DFT results

* Ga2 S5 Sn2 (No. 33), structure relaxed at the r²SCAN level: HSE calculated E_g 2.34 eV [measured: Ga2 S5 Sn2 (orthorhombic): band gap 2.14 eV]
* β-NaFeO2: B3LYP formation energy per atom -1.94 eV atom⁻¹ [measured: formation enthalpy -698.3 kJ/mol (orthorhombic, 298 K)]
* marcasite-type OsSb2: HSE formation energy per atom -0.16 eV atom⁻¹ [measured: formation enthalpy -22.2 kJ/mol (powder, high-temperature direct synthesis calorimetry)]
* I1 Sb1 Se1 (No. 62): PBEsol, harmonic, on the crystal relaxed again in that (remark: without LO-TO splitting) highest optical phonon frequency at Γ 207 cm-1 [measured: I1 Sb1 Se1 (Pnma): highest zone-centre phonon 207 cm⁻¹ (film, Raman)]
* AlB2-type ZrB2: r²SCAN cohesive energy E_coh 7.07 eV atom⁻¹ [measured: cohesive energy 484.15 kcal/mol (derived from the formation enthalpy)]
* tolbachite (CuCl2) (No. 12): r²SCAN+D3 site-resolved spin magnetic moment of Cu 0.57 μB [measured: ordered moment 0.5 μB (for Cu, at 2 K, by neutron diffraction, on a powder)]
* K2AgVS4 (Fddd): optB88-vdW cell volume per atom 25.5 Å3/atom [measured: volume 26.18 Å³/atom (diffraction)]
* Cr2 Hg1 Se4 (No. 227): rev-vdW-DF2 longitudinal velocity of sound 3.90 km/s, v_T 1.86 km/s, Debye temperature 219 K [measured: Debye temperature 540 K (spinel, high temperature range)]
* rock-salt RbCl (No. 225): r²SCAN+D4 zone-center TO phonon frequency 121 cm-1 [measured: zone-centre TO phonon 117 cm⁻¹]
* Ca2 N1 (No. 166): GGA-PBEsol elastic tensor component C33 56.6 GPa, elastic tensor component C44 3.5 GPa, elastic tensor component C66 38.1 GPa
* Mo1 O7 Se1 Zn2 (No. 4), structure relaxed at the r²SCAN level: LC-ωPBE calculated E_g 10.78 eV
* B4 Ce1 (No. 127): revTPSS cell volume per atom 10.3 Å3/atom [measured: volume 10.64 Å³/atom (diffraction)]